formula	space group	system	experimental value	theory	result
trigonal ordered GaSe0.125S0.875	P3m1, #156	at 2 GPa	-	r2SCAN	calculated band gap E_g 1.56 eV
trigonal MgZn2Te3	P3m1, #156	-	-	r2SCAN	elastic modulus C33 83.94 GPa; elastic modulus C44 16.34 GPa
Li2GeO3	Cmc21	-	volume 10.66 Å³/atom (diffraction)	PBEsol	mean atomic volume 10.6 Å³/atom
WC-type niobium(III) nitride	-	-	NbN (phase not stated): formation enthalpy -1.218 eV/atom (298 K)	PBE	ΔE_f -1.17 eV per atom